DFT results

Task: estimate the DFT (PBEsol) result for In3NP2 [P3m1] (remark: without LO-TO splitting).
Answer: highest zone-center phonon 491 cm-1

Task: estimate the DFT (PBEsol) result for LiAg3 [Pm-3m].
Answer: volume 16 Å³/atom

Task: estimate the DFT (PBEsol) result for C15 ZrMo2 [Fd-3m] (P = 2.5 GPa).
Answer: lattice constant a 7.500 Å, density 8.914 g/cm³, mean distance to the nearest neighbour 2.804 Å, shortest distance from Mo to its first shell of neighbours 2.652 Å, longest distance from Mo to its first shell of neighbours 2.652 Å and change in volume -1.184 %
In experiments on ZrMo2 (MgCu2 type, Fd-3m) at ambient pressure, a = 7.53 Å (68 wt% Mo alloy annealed at 1350 C for 150 h). In experiments on ZrMo2 (C15 Laves, Fd-3m) at ambient pressure, the density is 8605 kg/m³ (polycrystal, X-ray density).

Q: What does DFT (PBE) give for CsCl-type CsI [Pm-3m]?
A: The bulk modulus is 15 GPa.
As measured, it has a bulk modulus of 12.6 GPa (adiabatic).

Q: What does MACE-MPA-0 (machine-learned potential) give for TaNbW2 [P4/mmm]?
A: The shear modulus (Hill average) is 91.35 GPa, the Young's modulus (Hill average) is 247.5 GPa, the elastic constant C11 is 397.7 GPa, the elastic constant C12 is 263.4 GPa, the elastic constant C13 is 192.7 GPa and the elastic constant C33 is 461.5 GPa.

Task: estimate the DFT (PBE) result for T2-MgAl2C2 (P = 2 GPa).
Answer: electron effective mass 0.36 m_e

Q: What does rev-vdW-DF2 give for inverse perovskite Sc3InC?
A: The formation energy is -0.7 eV/atom.

Task: estimate the PET-OMat-S (machine-learned potential) result for ZnIn2 [Fm-3m].
Answer: shear modulus (Hill average) 6.10 GPa, Young's modulus (Hill average) 17.34 GPa, elastic constant C11 47.51 GPa, elastic constant C12 31.04 GPa, elastic constant C44 4.99 GPa and Poisson's ratio (Hill average) 0.421

Task: estimate the DFT (PBEsol) result for zinc-blende GaSb [F-43m] (-1.2% biaxial strain in the (001) plane) (remark: doubtful: the gap is so narrow that the bands may be crossed or inverted).
Answer: theoretical band gap 0.0 eV
When unstrained GaSb (zincblende, F-43m) is measured, the band gap is 0.81 eV (4 K).

Task: estimate the DFT (PBEsol) result for InB3P4 [P-4m2].
Answer: density 3.939 g/cm³, mean distance to the nearest neighbour 2.053 Å, lattice constant a 3.357 Å, lattice constant c 10.14 Å and mean distance from the B site to its 4 nearest neighbours 2.001 Å

Q: What does r2SCAN meta-GGA give for YAl2Si2 [P-3m1]?
A: The density of states within about 0.2 eV of the Fermi level is 0.306 states/eV per atom, the Drude plasma energy (mean over directions) is 4.728 eV, the Drude plasma energy (in the basal plane) is 5.676 eV, the Drude plasma energy (along c) is 1.619 eV, the resistivity times mean free path, ρλ (mean over directions) is 17.65 10⁻¹⁶ Ω m² and the resistivity times mean free path, ρλ (in the basal plane) is 12.47 10⁻¹⁶ Ω m².

Task: estimate the PET-OMAD-S (machine-learned potential) result for Sc3RhAu2 [P-3m1].
Answer: transverse speed of sound in a polycrystal 2.079 km/s and elastic Debye temperature 265.3 K